Computed values

## BaCd$_2$Pd$_2$Sr$_2$ (C2/c, #15)
PET-OMat-S (machine-learned potential) results
volume per atom: 31.1 Å³ per atom

## NiZnGa (Pmmm), neutral Ni vacancy, 36-atom cell
DFT-HSE06 results
N(E) within ~0.4 eV of E$_F$: 0.284 states/eV per atom

## GeTe$_4$Zn$_2$ (I$\bar{4}$2m, #121)
r2SCAN+SOC results
computed band gap: 0.72 eV

## Sr3Ag8In3 (C2/m), neutral In vacancy (next to 6 Ag and 2 In), 28-atom cell
TM results
N(E) within ~0.4 eV of E$_F$: 0.449 states/eV per atom

## Pt$_2$ScZn (P4/mmm, #123)
vdW-DF results
volume per atom: 17.0 Å³ per atom

## Ag$_3$CaGa$_3$(001) slab (P2$_1$/m, #11), 8.9 Å thick film
DFT-HSE06 results
N(E) within ~0.2 eV of E$_F$: 0.337 states/eV per atom

## K2CdPbO4 (P2/m)
DFT-PBEsol results
G$_{VRH}$: 40.41 GPa
polycrystalline Young's modulus (Hill): 104.3 GPa
VRH Poisson's ratio: 0.290
polycrystalline P-wave velocity: 4.655 km s⁻¹
shear sound speed (polycrystalline): 2.531 km s⁻¹
Debye temperature (elastic): 339.4 K

## CsRbTe$_3$ (Cc, #9), neutral Rb$_{i}$ defect, 30-atom supercell, elemental reference states
DFT-r2SCAN results
remark: doubtful: it includes the strain energy of another functional's geometry
E$_f$: 0.27 eV

## Mo$_4$YZr (F$\bar{4}$3m, #216), Nb$_{Zr}$ defect, site fraction 1/4
DFT-PBEsol results
N(E) within ~0.4 eV of E$_F$: 0.806 states/eV per atom

## ordered Sc$_{0.5}$Ga$_{0.5}$N(010) slab (C2/m, #12), 6.2 Å thick film
r2SCAN+rVV10 results
remark: doubtful: the cells may differ in a second way, such as a distortion that only some of them made, so their differences needn't come from the stated change
γ$_{surf}$: 2.48 J m-2

## BeGeAs2 (I-42d)
DFT (LDA) results
remark: doubtful: it includes the strain energy of another functional's geometry
formation energy per atom: -0.16 eV/atom

## CrHfMn$_3$Zr (R3m, #160)
DFT-r2SCAN results
remark: doubtful
N(E) within ~0.4 eV of E$_F$: 0.637 states/eV per atom
spin polarisation near the Fermi level: 5.10 %
largest local spin magnetic moment μ$_{spin}$: 2.133 μ_B

## KNaO$_5$SmTa(100) slab (P4/nmm, #129), 8.5 Å thick film
DFT-PBEsol results
remark: doubtful: the cells may differ in a second way, such as a distortion that only some of them made, so their differences needn't come from the stated change
z$_{max}$ − z$_{min}$ of the slab's atomic positions: 9.481 angstrom

## C$_6$K$_2$N$_6$Pt (P$\bar{3}$1m, #162)
DFT-PBEsol results
a-axis length: 7.386 angstrom
cell length c: 6.740 angstrom
expt.: a = 7.393, c = 6.661 Å (296 K, diffraction)

## BiInS3 (Pnma)
DFT-r2SCAN results
computed maximum bandgap in the neighbourhood of the Fermi energy: 1.832 eV
computed E$_{LUMO}$ − E$_{HOMO}$: 1.832 eV
expt.: BiInS3 (Pnma): band gap = 1.3 eV (film, 500 nm, optical absorption)

## BaCuSe$_2$, (001)-oriented slab, ca. 9 Å thick, in the ordered crystal's own setting, outermost Se sites occupied by Te
TM results
N(E) within ~0.2 eV of E$_F$: 0.431 states/eV per atom

## AlAs$_6$In$_6$Sb (R3m, #160), neutral As$_{In}$ defect (site 3 of 6), 42-atom supercell, elemental reference states
DFT-r2SCAN results
E$_f$: 1.33 eV

## TiIrGe (Pnma), (010) surface, 3.9 Å film
DFT-HSE06 results
computed band gap: 0.00 eV
expt.: bulk TiIrGe (Pnma): band gap = 0 eV (a metal, no gap)

## MgPtSc(001) slab (Pnma, #62), 12.4 Å thick film
DFT-r2SCAN results
average nearest-neighbour interatomic distance: 2.665 angstrom
z$_{max}$ − z$_{min}$ of the slab's atomic positions: 10.80 angstrom
minimum nearest-neighbour distance: 2.595 angstrom

## Fe$_3$GaSi$_2$ (P6/mmm, #191)
DFT-PBEsol results
computed band gap: 0.00 eV

## AsSc$_4$Te$_4$ (C2/m, #12), neutral Vac$_{Sc}$ defect (next to 2 As and 4 Te), simulation box of 27 atoms
DFT-HSE06 results
N(E) within ~0.4 eV of E$_F$: 0.038 states/eV per atom

## Ag$_3$Pt (Pm$\bar{3}$m, #221), Fe$_{Pt}$ defect, site fraction 1/8
r2SCAN+rVV10 results
net spin magnetization integrated over the cell: 3.245 μ_B
largest local spin magnetic moment μ$_{spin}$: 3.284 μ_B

## Mo$_3$S$_2$Se$_4$, 2D form
DFT-HSE06 results
remark: doubtful
electron affinity (EA): 3.63 eV

## BaBi$_2$CaHg(010) slab (Cmc2$_1$, #36), 9.3 Å thick film
HISS+SOC results
electron affinity (EA): 1.85 eV

## At$_2$Cd, 2D form
DFT-PBEsol results
ionisation energy: 5.72 eV

## marcasite-type N$_2$Ru
DFT (LDA) results
N(E) within ~0.4 eV of E$_F$: 0.530 states/eV per atom

## TiNbMnRu (P4mm), (110) surface, 15.0 Å film
DFT-HSE06 results
computed band gap: 0.00 eV

## PtS$_2$Se$_2$Sn (Cm, #8), 2D form, 2-layer slab
rVV10 results
remark: doubtful
electron affinity (EA): 4.82 eV

## C$_5$Si$_3$Ti$_2$ (Imm2, #44), Ge$_{C}$ defect (next to 4 Si), site fraction 1/25
DFT-HSE06 results
computed maximum bandgap in the neighbourhood of the Fermi energy: 0.876 eV
computed E$_{LUMO}$ − E$_{HOMO}$: 0.876 eV

## IrNiSi4 (R-3m), Zn substituting for Si (4-fold site), 1 in 16
DFT-HSE06 results
remark: doubtful: it includes the strain energy of another functional's geometry
ΔE$_{sub}$: 0.57 eV

## GeV$_6$W (Pm$\bar{3}$, #200), neutral Va$_{W}$ defect, simulation box of 32 atoms
DFT-PBEsol results
N(E) within ~0.4 eV of E$_F$: 1.041 states/eV per atom

## GaAl2As3 (P63mc), (10-10) surface, 6.9 Å film
DFT (LDA) results
remark: doubtful: it includes the strain energy of another functional's geometry
γ$_{surf}$: 0.74 J m-2